DFT results

We ran DD-RSH-CAM on monoclinic CaK2IBr3 (Cm, monoclinic) and found that its theoretical E_gap is 6.15 eV.
When monoclinic LiSO3F (C2/m, monoclinic) is calculated with CHGNet 0.3.0+D3(BJ) (machine-learned potential), the cell volume per atom is 12.2 Å³/atom. In the lab, it shows a volume of 13.50 Å³/atom (diffraction).
We ran LDA (VWN) on fcc Pd (+3.6% uniaxial deformation along [110]) and found that its near-Fermi-level density of states (DOS, window half-width ≈ 0.2 eV) is 2.198 states/eV per atom, its average vF is 2.972 10⁵ m/s, its direction-averaged Drude plasma frequency is 7.374 eV and its orientation-averaged ρλ product is 4.070 10⁻¹⁶ Ω m². In experiments on unstrained Pd (Fm-3m), the plasma energy is 5.67 eV (from infrared Drude fit, optical).
We ran DFT-PBEsol on Sr2SiO4 (I4/mmm) and found that its elastic constant C13 is 88.65 GPa, its elastic constant C33 is 252.1 GPa, its elastic constant C44 is 74.68 GPa, its νH is 0.248, its longitudinal wave velocity of the polycrystalline aggregate is 6.871 km s⁻¹ and its transverse acoustic velocity vT in polycrystalline form is 3.979 km s⁻¹.
We ran MACE-MPA-0 (machine-learned potential) on BaIn2 (Imma) (-0.75% biaxial strain in the (001) plane) and found that its cell volume per atom is 32.8 Å³/atom.
We ran DFT-HSE06 on tetragonal AuAgTi (I4mm, tetragonal) and found that its net magnetization is 0.30 μB per atom.
When tetragonal GaTi2HfB (P4/mmm, tetragonal) is calculated with PET-OMat-S (machine-learned potential), the Voigt–Reuss–Hill shear modulus is 86.86 GPa, the E_Hill is 212.7 GPa, the elastic constant C11 is 275.4 GPa, the elastic constant C12 is 60.93 GPa, the elastic constant C13 is 45.00 GPa and the elastic constant C33 is 304.7 GPa.
We ran rev-vdW-DF2 on trigonal Sc3C2 (P-3m1, trigonal) (under 15 GPa) and found that its cell volume per atom is 13.1 Å³/atom.
When orthorhombic GaSc2N3 (Immm, orthorhombic) is calculated with PET-OMAD-S (machine-learned potential), the E_form is -1.41 eV per atom.
We ran r2SCAN+rVV10 on Mg2Sc6N (Fm-3m) and found that its E_form is -0.52 eV per atom.
When rhombohedral Hg2Cd3Te5 (R3m, rhombohedral) is calculated with DFT-r2SCAN, the density is 6.465 g/cm³, the mean nearest-neighbour distance is 2.840 Å, the lattice constant a is 4.644 Å, the c is 56.78 Å and the mean Te-site bond distance (CN = 4) is 2.842 Å.
We ran HSEsol on trigonal Ga2Ni3Mn (P-3m1, trigonal) ((0001) plane strained biaxially by +0.75%) and found that its theoretical E_gap is 0.00 eV.